First-principles data

crystal  symmetry  case  theory  remark  theoretical minimum direct energy gap [eV]  experimental value
ZnTe (zinc telluride)  F-43m, cubic  ε_biax = +0.5% in the (111) plane  r2SCAN+rVV10  -  1.815  unstrained ZnTe (F-43m): band gap 2.26 eV (bulk)
ordered Zn0.5Hg0.5Se  P3m1, trigonal  -  MS2  doubtful: the gap is so narrow that the bands may be crossed or inverted  0.143  -
α-lithium aluminate  -  at 1.5 gigapascals  PBE+D4  -  6.672  -
zinc blende ZnO  -  ε_biax = -1.2% in the (001) plane  WC  -  0.579  unstrained ZnO (zinc blende, F-43m): band gap 3.27 eV
YGaN2  P3m1, trigonal  ε_biax = -2.25% in the (11-20) plane  HSE06@PBE  -  2.082  -
ferroselite (iron diselenide)  -  +2.4% equibiaxial strain in (100), other strain components zero  DFT-PBEsol  -  0.837  -
NaYSe2  R-3m, rhombohedral  constrained to the NaInSe2 lattice  hybrid DFT (HSE06)  -  3.461  -
T2-MgAl2C2  -  -  GW (G0W0 from PBE)  -  3.756  -
Be2C  Fm-3m  at 5 GPa  DFT (r2SCAN)  -  4.664  -
cooperite (platinum(II) sulfide)  -  -  DFT (r2SCAN)  -  0.694  band gap 0.64 eV (tetragonal, B17, polycrystal, thermal gap, p-type)
sylvite (potassium chloride)  -  -  PBE0@PBE  -  7.325  optical gap 7.8 eV (lowest absorption peak)
rock-salt SrS  Fm-3m  +3.6% biaxial strain in the (001) plane, other dimensions held  PBE0@PBE  -  4.810  unstrained SrS (NaCl structure, Fm-3m): smallest direct gap 4.83 eV (2 K, at X)
YScInN3  P3m1, trigonal  -  B3LYP  -  3.627  -
wurtzite aluminum nitride  P6_3mc, hexagonal  at 5 gigapascals  GW (G0W0 from PBE)  -  6.026  AlN (P63mc) at ambient pressure: band gap 6.02 eV
2H-silicon  -  ε_biax = +2% in the (0001) plane  HSE06@PBE  -  1.301  unstrained Si (Fd-3m): smallest direct gap 3.5 eV (approximate value)
hexagonal Na3P  P63/mmc  +1% biaxial strain in the (0001) plane  HSE06@PBE  -  1.112  -
beta-sodium azide  -  -  GW (G0W0 from PBE)  -  7.681  -
ordered Mg0.5Hg0.5S  P-4m2, tetragonal  -1% strain applied along the [001] axis  RPBE+SOC  -  1.326  -
hexagonal lithium iodide  -  -  GW (G0W0 from PBE)  -  6.291  LiI (P63mc): optical gap 6.12 eV (film, exciton spectrum)
cristobalite-type BPO4  I-4  -  HSE06@PBE  -  9.576  -
Sc2GaN3  P-3m1, trigonal  constrained to the Sc2InN3 lattice  hybrid DFT (HSE06)  -  3.184  -
wurtzite cadmium selenide  -  -  PBE+D3(BJ)  -  0.632  band gap 1.7 eV (bulk)
K2Te  Fm-3m  -  GW (G0W0 from PBE)  -  3.656  -
Rb2PtC2  P-3m1  -  hybrid DFT (HSE06)  -  1.746  -